According to PBE+U, Sr3Cr2WO9 (strontium chromium tungsten oxide) (P6_3/mmc) has a total magnetic moment per atom of 0.00 μB per atom.
According to DFT (PBEsol), EuNiPdAl9 intermetallic (P-6m2) has a total magnetic moment per atom of 0.60 μB per atom.
According to PBE+U, HgMnFeO4 (mercury manganese iron oxide) (Pc) has a total magnetic moment per atom of 0.00 μB per atom.
At the DFT (PBEsol) level, MnCo4Ni3 intermetallic (P-4m2) (ε_[001] = +1%, uniaxial) shows a total magnetic moment per atom of 1.41 μB per atom.
At the rVV10 level, CrSBr (Pmmn) shows a total magnetic moment per atom of 1.00 μB per atom. Measurements on it find a saturation moment per atom of 0.9167 μB (orthorhombic layered van der Waals, single crystal, in a saturating field, magnetization).
At the r2SCAN meta-GGA level, hcp Ni (P6_3/mmc) shows a total magnetic moment per atom of 0.69 μB per atom. When Ni (Fm-3m) is measured, the saturation moment per atom is 0.6 μB (bulk value).
At the RPBE level, MnNiP (P-62m) shows a total magnetic moment per atom of 0.82 μB per atom.
According to DFT (PBEsol), Ti3Co3Si2Ge (P-6) has a total magnetic moment per atom of 0.00 μB per atom.
At the DFT-LDA level, Fe3RhN (iron rhodium nitride) (Pm-3m) (-1.6% equibiaxial strain in (111)) (remark: doubtful) shows a total magnetic moment per atom of 1.25 μB per atom. In experiments on unstrained Fe3RhN (Pm-3m), the net moment is 1.66 μB/atom (from the saturation magnetisation).
At the DFT-LDA level, HfCoSi (hafnium cobalt silicide) (F-43m) shows a total magnetic moment per atom of 0.17 μB per atom.
At the PBE+U level, NaFeHf2F11 (sodium iron hafnium fluoride) (C2/m) shows a total magnetic moment per atom of 0.27 μB per atom.
At the BLYP level, rock-salt CrN (Fm-3m) (remark: not the ground state) shows a total magnetic moment per atom of 1.32 μB per atom.
According to PBE+U, Pb2TiCrO6 (lead titanium chromium oxide) (P4/mmm) has a total magnetic moment per atom of 0.21 μB per atom.
According to r2SCAN meta-GGA, Lu2MoN2O2 (P-6m2) (under 2.5 GPa) has a total magnetic moment per atom of 0.15 μB per atom.
At the DFT (PBEsol) level, Co2OS (R3m) shows a total magnetic moment per atom of 0.00 μB per atom.
At the r2SCAN meta-GGA level, MnPtAs (manganese platinum arsenide) (F-43m) shows a total magnetic moment per atom of 1.37 μB per atom.
At the r2SCAN meta-GGA level, WCrO4 (P-421m) (+3% biaxial strain in the (110) plane, other dimensions held) shows a total magnetic moment per atom of 0.00 μB per atom.
According to r2SCAN meta-GGA, Ca6Mn3FeO12 (calcium manganese iron oxide) (R32) has a total magnetic moment per atom of 0.23 μB per atom.
According to DFT-LDA, LiFeF3 (lithium iron fluoride) (Cmc2_1) (-1.2% equibiaxial strain in (001)) has a total magnetic moment per atom of 0.00 μB per atom.
At the DFT (PBE) level, TaVSe5 (tantalum vanadium selenide) (Pm) (under 1 GPa) shows a total magnetic moment per atom of 0.09 μB per atom.
At the DFT (PBEsol) level, TiCo intermetallic (Pm-3m) (-0.75% equibiaxial strain in (001)) shows a total magnetic moment per atom of 0.34 μB per atom.
According to r2SCAN meta-GGA, LiCr3O8 (Pnnm) (spins ferromagnetic) has a total magnetic moment per atom of 0.25 μB per atom.
According to DFT (PBEsol), Fe2PtNi intermetallic (Cmmm) has a total magnetic moment per atom of 1.65 μB per atom.
According to DFT (PBEsol), HFeSe2 (Pnnm) (+4.5% equibiaxial strain in (100)) has a total magnetic moment per atom of 0.23 μB per atom.
According to RPBE, MnFe3 intermetallic (P4/mmm) (-2% equibiaxial strain in (110)) has a total magnetic moment per atom of 1.91 μB per atom.
At the RPBE level, LaVO2S (P4/mmm) (remark: not the ground state) shows a total magnetic moment per atom of 0.33 μB per atom.
According to DFT (PBEsol), HfTiV2O8 (hafnium titanium vanadium oxide) (C222) (-1% equibiaxial strain in (010)) has a total magnetic moment per atom of 0.16 μB per atom.
At the DFT (PBEsol) level, a sheet of VZrSe4 (+1.2% biaxial strain in its plane) shows a total magnetic moment per atom of 0.18 μB per atom.
At the RPBE level, Rb2AgMnF6 (rubidium silver manganese fluoride) (Fm-3m) shows a total magnetic moment per atom of 0.40 μB per atom.
According to DFT (PBEsol), Ru7Co (Pmmm) has a total magnetic moment per atom of 0.16 μB per atom.
At the DFT (PBE) level, Fe6GeSi (P4/mmm) shows a total magnetic moment per atom of 1.58 μB per atom.
At the RPBE level, Ca3Ce3CdPb intermetallic (R-3m) shows a total magnetic moment per atom of 0.49 μB per atom.